Simulation summary

compound	space group	system	functional	result	measured
(010)-oriented ZrVO4 surface	No. 13	-	r2SCAN	adsorption energy E_ads of H2O on a surface metal or metalloid cation -1.04 eV; adsorption energy E_ads of NH3 on a surface metal or metalloid cation -1.16 eV; ΔΔE_ads(H2O − NH3) at a metal/metalloid ion site 0.12 eV	-
Gd3Si2O8Br	No. 62	neutral Si-site vacancy, Si-rich chemical potentials	r2SCAN	formation enthalpy 12.39 eV	-
NaLi2Bi	No. 225	-	r2SCAN+rVV10	average volume per atom 20.8 A^3/atom	-
YZr	Pbcm	-	r2SCAN	formation energy per atom 0.06 eV atom⁻¹	-
Cs2LiVO4	No. 36	-	HSE06	calculated minimum direct band gap 5.70 eV; calculated band gap including spin-orbit coupling 5.62 eV	band gap = 3.7 eV (orthorhombic Cmc21, powder, UV-vis-NIR diffuse reflectance)
Ta3AlC2 MAX phase	-	H interstitial	r2SCAN	binding energy of a single interstitial H atom -0.51 eV; relaxation volume of one H interstitial 1.3 Å3; total magnetic moment of the cell with one extra H atom relative to the pristine cell 0.00 μB	-
B2 nickel monoaluminide	No. 221	-	r2SCAN	αV/3 at room temperature (r2SCAN, full QHA) 12.0 ppm/°C; fraction of the positive contribution to thermal expansion canceled by modes with negative Grüneisen parameters at room temperature (r2SCAN) 0.00 %	linear thermal expansion coefficient = 14.5 10⁻⁶/K (mean up to 600 C)
Bi3ScO6	R-3	-	HSE06, of the electrons alone, at long wavelengths	refractive index n 2.220; Δn 0.075	-
Bi2SeS2	Pnma	-	HSE06	average volume per atom 27.1 A^3/atom	-
(110)-oriented Nb2OsB2 surface	No. 128	-	r2SCAN	specific surface energy 3.13 J/m2	-
CsInF3	No. 225	-	an optimally tuned hybrid (PBE-based)	tuned short-range Hartree–Fock exchange fraction 49.5 %; position variance ⟨r²⟩ − ⟨r⟩² of the tuning Wannier function 6.09 Å²	-
NaMn2N3	No. 36	-	r2SCAN	K0 121 GPa	-
rhombohedral BaTiO3	R3m	-	HSEsol	calculated minimum direct band gap 4.15 eV; calculated band gap including spin-orbit coupling 3.85 eV; density ρ 6.20 g cm⁻³; formation energy ΔEcp relative to the most competing phases -41 meV per atom	BaTiO3 (P4mm): smallest direct gap = 3.05 eV (298 K, optical absorption), density = 6 g/cm³ (300 K); BaTiO3 (tetragonal, P4mm): band gap = 3.3 eV
(30-2)-oriented HfZrO surface	No. 14	-	r2SCAN	specific surface energy 2.03 J/m2	-
Sc3Al5O12	No. 230	-	LDA	formation energy per atom -3.57 eV atom⁻¹	-
Cu2HgSnSe2S2	No. 5	-	HSE06	calculated VBM–CBM gap 0.51 eV	-